DFT results

| Crystal | Space group | Case | Theory | Remark | Result | observed |
|---|---|---|---|---|---|---|
| GaIn3Se4 | P3m1 | uniaxial strain ∥ [11-20]: +2% | PBE+D3 | - | calculated band-gap energy 0.22 eV | - |
| Mn3CuLi2O8 | R3m | - | DFT (PBEsol) | - | ρ_calc 4.607 g/cm^3; avg. NN distance r_NN 1.895 Å; lattice constant a 5.689 Å; unit-cell edge length c 14.28 Å; mean bond length between the Cu site and its 4 nearest neighbours 1.938 Å | - |
| Nb2TaK3O9 | Cm | +1% (100) biaxial strain | HSE06@PBE | - | calculated band-gap energy 3.91 eV | - |
| Sc4AlInN6 | C2/m | - | SevenNet-l3i5 (machine-learned potential) | - | atomic volume 11.3 Å^3/atom | - |
| MoO3 | Cmcm | under an applied pressure of 2 GPa | DFT-LDA | - | atomic volume 11.5 Å^3/atom | MoO3 (Pnma) at ambient pressure: volume = 12.69 Å³/atom (diffraction) |
| CdMn | Pm-3m | - | DFT-LDA | - | atomic volume 15.5 Å^3/atom | - |
| ZnAl6SiN8 | Pm | - | PBEsol+D3(BJ) | - | calculated band-gap energy 3.35 eV | - |
| TiZrPb2O6 | I4mm | -0.8% (001) biaxial strain | DFT (PBEsol) | - | hole conductivity effective mass (directional harmonic mean) 0.492 m_0; E_strained − E_unstrained 1.218 meV/atom; average in-plane normal stress (+ tensile, − compressive) -1.728 GPa | - |
| SnGeSi | P3m1 | - | DFT (PBE) | - | atomic volume 26.6 Å^3/atom | - |
| TiSnPb2O6 | P4/mmm | - | DFT (PBEsol) | - | E_f -1.90 eV atom⁻¹ | - |
| Al3GaSb2As2 | Pm | - | DFT (PBEsol) | without LO-TO splitting | highest optical phonon frequency at Γ 347 cm⁻¹ | - |
| V3Nb2HfN6 | P3m1 | - | DFT (PBE) | - | lattice constant a 2.919 Å; unit-cell edge length c 16.04 Å; ρ_calc 8.432 g/cm^3; avg. NN distance r_NN 2.136 Å; shortest Hf–neighbor distance in the first coordination shell 2.220 Å; longest Hf bond length in the first coordination shell 2.235 Å | - |